{"compound": "sarcopside-type Ni₃P₂O₈", "method": "PBEsol+DMFT at 600 K, paramagnetic", "largest unscreened (instantaneous) local moment along one axis within DMFT [μ_B]": 1.92, "largest screened local moment along one axis from paramagnetic DMFT [μ_B]": 1.90, "Eg (DMFT, paramagnetic) [eV]": 6.2, "measured": "band gap 4.74 eV (powder, diffuse reflectance)"}
{"compound": "wurtzite GaN", "space_group": "P63mc", "method": "r2SCAN+rVV10", "calculated bandgap energy [eV]": 2.4, "measured": "band gap 3.4 eV (hexagonal)"}
{"compound": "TiMnH4", "space_group": "P4/mmm", "method": "r2SCAN", "G-modulus [GPa]": 57, "Young's modulus [GPa]": 141}
{"compound": "CdAg₂SiO₄", "space_group": "No. 82", "method": "HSE06", "calculated smallest direct gap [eV]": 2.22}
{"compound": "chalcopyrite AgInS2", "space_group": "I-42d", "method": "r2SCAN", "magnetic moment per atom [μB/atom]": 0.0}
{"compound": "GaNiLu", "space_group": "No. 62", "method": "r2SCAN", "atomic volume [Å^3/atom]": 17}
{"compound": "AlFe₃Li₄O₈", "space_group": "No. 115", "method": "r2SCAN+U", "calculated bandgap energy [eV]": 2.6}
{"compound": "BaAl2H8", "space_group": "R-3m", "system": "(10-11) surface", "method": "r2SCAN", "surface formation energy [J/m²]": 0.1}
{"compound": "HfSbTe", "space_group": "No. 71", "method": "r2SCAN", "atomic volume [Å^3/atom]": 25}
{"compound": "PtPdGe", "space_group": "No. 129", "method": "derived from the RPA on a second structure type (on r2SCAN's orbitals)", "abs(E_RPA − E_RPA(half-Heusler)) [meV/atom]": 48}
{"compound": "TlAu₅", "space_group": "No. 191", "system": "(213̄1) face", "method": "r2SCAN", "surface formation energy [J/m²]": 0.7}
{"compound": "α-V₂CoO₆", "space_group": "No. 12", "method": "PBEsol+DMFT at 600 K", "percentage of magnetic-ion-derived states at the poorer edge of the DMFT gap Eg, reported as 0 if Eg is zero or set by a wide band [%]": 3}
{"compound": "In2GeSe", "space_group": "I-42d", "method": "r2SCAN", "G-modulus [GPa]": 22, "Young's modulus [GPa]": 57}
{"compound": "SnCaBa", "space_group": "No. 62", "system": "(112) face", "method": "r2SCAN+rVV10", "surface formation energy [J/m²]": 0.8}
{"compound": "(C4H6O4)(CH4ON2)", "space_group": "P-1", "method": "r2SCAN+rVV10", "formation enthalpy [eV atom⁻¹]": -0.7}
{"compound": "beta-Y₂Si₂O₇", "system": "(132) face", "method": "r2SCAN", "surface formation energy [J/m²]": 1.2}